Simulation summary

At the HSE06+D3 level, monoclinic C4H12Cl2PtS2 (space group #14) (P = 1 GPa) shows a longest C bond length in the first coordination shell of 1.089 angstrom and a volume change of -7.112 %.
At the HSE06+D3 level, cubic C4H12Br4FeAs (space group #216) (under +1.5% shear between [001] and [110]) shows a magnetic moment of 0.23 μB per atom.
At the RS-DDH level, monoclinic C5H4F2OS2 (space group #15) ((100)-plane biaxial strain: +1.5%, cell clamped out of plane) shows a calculated minimum direct band gap of 6.464 eV.
At the HSE12s level, ScCo2Ga4 (space group R-3m) shows an average DOS within approximately ±0.2 eV of the Fermi level of 0.396 states/eV per atom.
At the HSEsol level, hexagonal BaAl2In2O7 (space group #176) (P = 4.5 GPa) shows a single-crystal elastic constant C13 of 109.5 GPa, a single-crystal elastic constant C33 of 293.3 GPa, a single-crystal elastic constant C44 of 65.19 GPa, a Voigt-Reuss-Hill Poisson ratio ν_VRH of 0.322, a vL (polycrystal) of 6.783 km/s and a shear sound speed (polycrystalline) of 3.474 km/s.
According to SOGGA, HgIn4Sb4Se (space group R3m) has a ΔEf of -0.06 eV atom⁻¹.
According to r2SCAN, tetragonal V5Mo3 (space group #123) has a lattice parameter a of 3.049 angstrom, a c-axis lattice parameter of 12.12 angstrom, a calculated density of 7.998 g/cm3 and a ⟨dNN⟩ of 2.628 angstrom.
According to PET-MAD-S 1.6 (machine-learned potential), ilmenite-type zinc metastannate (space group #148) has a volume of 11.4 A^3/atom.
At the PET-OMat-S (machine-learned potential) level, trigonal ordered Hg0.125Mg0.875S0.75Se0.25 (space group #156) shows a ΔEf of -1.21 eV atom⁻¹.
According to MACE-MPA-0 (machine-learned potential), cubic IrMn7 (space group #225) (remark: without LO-TO splitting) has a top zone-centre optical mode of 133 cm⁻¹.
According to HSE06, Mg2HgZnS4 (space group I-42m) (+1.5% shear strain between [100] and [001]) has a ⟨dNN⟩ of 2.404 angstrom, a shortest Hg–neighbor distance in the first coordination shell of 2.565 angstrom and a longest Hg bond length in the first coordination shell of 2.566 angstrom.
At the BEEF-vdW level, triclinic CoCu2Sb8 (space group #2) shows an average DOS within approximately ±0.4 eV of the Fermi level of 0.431 states/eV per atom.
According to r2SCAN+D3(BJ), monoclinic IrSnSe4 (space group #10) (at the lattice parameters of IrSnS4) has a calculated band gap of 0.00 eV.
According to HSE06, tetragonal Pd2NiIn (space group #123) has an average DOS within approximately ±0.2 eV of the Fermi level of 0.475 states/eV per atom, a near-EF spin polarization of -64.39 %, a Hill-averaged shear modulus GH of 56.27 GPa, a Young's modulus E in the Hill approximation of 149.4 GPa, a single-crystal elastic constant C11 of 214.2 GPa and a single-crystal elastic constant C12 of 99.55 GPa.
According to PBEsol+SOC, Ru3PtPdNi7 (space group Pmmm) has an average DOS within approximately ±0.4 eV of the Fermi level of 1.750 states/eV per atom.
According to HSE06, CoV (space group Pm-3m) has a magnetic moment of 1.01 μB per atom.
At the MACE-MPA-0 (machine-learned potential) level, rhombohedral Pt3AuSi6 (space group #166) shows a volume of 16.6 A^3/atom.
According to r2SCAN, MgCd6S7 (space group R3m) has a harmonic average of the effective mass of holes over crystal directions of 0.488 mₑ.
At the TM level, orthorhombic Cs4Au2BiP (space group #38) shows a harmonic average of the effective mass of holes over crystal directions of 1.013 mₑ.
According to r2SCAN, monoclinic ordered Ba0.5Sr0.5PbS2 (space group #10) (at the lattice parameters of BaSrPb2Se4) has a Hill-averaged shear modulus GH of 23.67 GPa, a Young's modulus E in the Hill approximation of 57.10 GPa, a Voigt-Reuss-Hill Poisson ratio ν_VRH of 0.206, a vL (polycrystal) of 3.570 km/s and a shear sound speed (polycrystalline) of 2.171 km/s.
At the r2SCAN level, tetragonal CrHfF6 (space group #139) (P = 6 GPa) shows a largest local spin magnetic moment μ_spin of 3.068 Bohr magnetons.
According to rev-vdW-DF2, Cu2N2C2SO (space group Pm) (remark: without LO-TO splitting) has a top zone-centre optical mode of 2200 cm⁻¹.
According to LDA, ZrTiWTe6 (space group P312) has an average DOS within approximately ±0.4 eV of the Fermi level of 0.621 states/eV per atom.
At the PET-OMAD-S+D3(BJ) (machine-learned potential) level, trigonal ordered Mg0.25Zn0.75Se0.75Te0.25 (space group #156) shows a lowest ω_opt(Γ) (< 0 if imaginary) of 31.89 cm⁻¹.
According to PBEsol, orthorhombic MnFe3Ni8 (space group #69) (under +4.5% shear between [001] and [010]) has an average DOS within approximately ±0.4 eV of the Fermi level of 1.038 states/eV per atom, a near-EF spin polarization of -27.10 %, a largest local spin magnetic moment μ_spin of 2.858 Bohr magnetons, a ΔE vs. the undeformed cell of 9.808 meV per atom and a τ_shear of 6.508 GPa.
According to PBEsol+DMFT, tetragonal Fe8Ag (space group #139) ((001)-plane biaxial strain: -3.6%) has a calculated band gap of 0.00 eV.
At the RPA@PBEsol level, tetragonal V2FeCo (space group #123) (remark: doubtful: it includes the strain energy of another functional's geometry) shows a ΔEf of -0.06 eV atom⁻¹.
In experiments on LiZnAs (F-43m), the band gap is 1.51 eV. At the HSE06 level, hexagonal LiZnAs (lithium zinc arsenide) (space group #186) shows a calculated minimum direct band gap of 1.406 eV.
According to r2SCAN, 2H-silver aluminate (under +1.2% shear between [11-20] and [1-100]) has a ΔE vs. the undeformed cell of 0.571 meV per atom and a τ_shear of 1.378 GPa.
According to r2SCAN, hexagonal AuCuFe2O4 (space group #187) ((0001)-plane biaxial strain: +1.2%) has a lattice strain perpendicular to the (0001) planes of -0.641 %.
In the lab, Ag3AsO4 (P-43n) at ambient pressure shows a band gap of 1.6 eV (powder). According to HSE06, cubic Ag3AsO4 (silver arsenate) (space group #218) (P = 2 GPa) (remark: doubtful) has a calculated band gap of 1.17 eV.
At the TASK level, orthorhombic ordered Ge0.5Sn0.5S0.5Se0.5 (space group #25) (remark: doubtful) shows a harmonic average of the effective mass of holes over crystal directions of 0.161 mₑ.